{"compound": "InGaZnO4", "space_group": "R3m", "system": "at 10 GPa", "method": "PET-OMAD-S (machine-learned potential)", "mean phonon thermal conductivity κph at a temperature of 300 K [W/(m·K)]": 20.29, "κ_lat ⊥ c at 300 K [W/(m·K)]": 25.19, "c-axis lattice thermal conductivity at 300 K [W/(m·K)]": 10.47, "Tr(κL)/3 at 300 K with zero isotopic mass variance [W/(m·K)]": 20.86}
{"compound": "CsRbLi₂Hg₂S₄", "space_group": "Cmm2", "method": "AM05", "CBM effective mass [m_e]": 0.53}
{"compound": "HfMo2TiN2", "space_group": "Pm", "method": "vdW-DF-cx", "remark": "doubtful: it includes the strain energy of another functional's geometry", "ΔHf [eV per atom]": -1.02}
{"compound": "TiTaCuC", "space_group": "R3m", "system": "at the lattice parameters of TiTaAuC", "method": "r²SCAN", "basal-plane ρλ [10⁻¹⁶ Ω m²]": 22.27, "bulk resistivity × MFP, c direction [10⁻¹⁶ Ω m²]": 40.72}
{"compound": "Sc₂CuAgSn₂S₆", "space_group": "Cm", "method": "CAM-B3LYP", "computed band-gap energy [eV]": 3.87}
{"compound": "Sr₂MgBi₂", "space_group": "Cmc2₁", "method": "r2SCAN+SOC", "hole effective mass mh* harmonically averaged over directions [m_e]": 0.177}
{"compound": "LaMnSbO₆", "space_group": "P312", "method": "HSE06", "computed band-gap energy [eV]": 4.09}
{"compound": "LaGaZn", "space_group": "C2/m", "system": "on the lattice of LaGaAl", "method": "PBEsol", "electrical resistivity at 300 K [uOhm cm]": 78.8}
{"compound": "IrSnSe₄", "space_group": "C2/m", "system": "(100) in-plane biaxial strain of +1.6%, no out-of-plane cell relaxation", "method": "rVV10", "lowest zone-center optical phonon frequency (negative if imaginary) [cm⁻¹]": 57.09}
{"compound": "GaAlPSb", "space_group": "Pmc2₁", "method": "r²SCAN", "cell volume per atom [Å^3/atom]": 24.5}
{"compound": "PdIrGe", "space_group": "P4/nmm", "method": "PBEsol", "computed band-gap energy [eV]": 0.00}
{"compound": "Sc₂O₂S (scandium oxysulphide)", "space_group": "P3̄m1", "system": "-3% [0001] uniaxial strain", "method": "LAK", "cell volume per atom [Å^3/atom]": 13.7, "experiment": "unstrained Sc2O2S (P63/mmc): volume = 13.43 Å³/atom (diffraction)"}
{"compound": "Se5S3", "space_group": "P1", "method": "rSCAN", "remark": "doubtful: it includes the strain energy of another functional's geometry", "ΔHf [eV per atom]": 0.04}
{"compound": "Cs3BS2O", "space_group": "Pm", "method": "PBEsol", "CBM effective mass [m_e]": 0.68}
{"compound": "α-arsenic", "system": "-2% [112̄0] uniaxial strain", "method": "r2SCAN+rVV10", "mean density of states in a window of roughly ±0.2 eV centred on EF [states/eV per atom]": 0.092, "strain energy per atom [meV per atom]": 2.441, "uniaxial stress σ (positive in tension) [GPa]": -1.755}
{"compound": "B₂PSb", "space_group": "R3m", "system": "at 8 GPa", "method": "PBEsol", "cell volume per atom [Å^3/atom]": 13.9}
{"compound": "chalcopyrite zinc silicon diarsenide", "space_group": "I4̄2d", "method": "r2SCAN+rVV10", "computed band-gap energy [eV]": 1.38, "experiment": "band gap = 1.7 eV (chalcopyrite, 300 K, direct)"}
{"compound": "TiNb2V", "space_group": "F-43m", "method": "HSE06", "mean density of states in a window of roughly ±0.2 eV centred on EF [states/eV per atom]": 1.472, "avg. Fermi velocity vF [10⁵ m/s]": 4.329}
{"compound": "B3N2P", "space_group": "Imm2", "system": "+2.4% biaxial strain in the (100) plane", "method": "SOGGA11", "remark": "without LO-TO splitting", "highest Γ-point phonon frequency [cm⁻¹]": 928}
{"compound": "GaB2N3", "space_group": "P3m1", "method": "r²SCAN", "computed lowest direct band-gap energy E_dir [eV]": 4.059}
{"compound": "Pd₃HgO₆", "space_group": "Cmmm", "method": "PET-OMat-S (machine-learned potential)", "modulus of rigidity (Hill average) [GPa]": 58.09, "Hill-averaged Young's modulus [GPa]": 156.0, "Poisson's ratio (Voigt–Reuss–Hill average)": 0.342, "polycrystalline P-wave velocity [km s⁻¹]": 5.356, "shear sound speed (polycrystalline) [km s⁻¹]": 2.622, "Debye temperature from elastic constants [K]": 381.9}
{"compound": "In₄GaAsP₄", "space_group": "R3m", "method": "HSE06", "remark": "doubtful: it includes the strain energy of another functional's geometry", "ΔHf [eV per atom]": -0.34}
{"compound": "Sn₃Pb₂Si₃", "space_group": "Amm2", "system": "at 1 GPa", "method": "r²SCAN", "cell parameter a [angstrom]": 4.364, "b-axis length [angstrom]": 8.702, "c [angstrom]": 12.56, "crystal density [g cm⁻³]": 5.952, "mean nearest-neighbor separation [angstrom]": 2.581, "minimum first-shell distance around Sn [angstrom]": 2.625}
{"compound": "TiF (titanium(I) fluoride)", "space_group": "R3̄m", "method": "r2SCAN+D3(BJ)-ATM", "mean density of states in a window of roughly ±0.2 eV centred on EF [states/eV per atom]": 0.328, "avg. Fermi velocity vF [10⁵ m/s]": 1.568}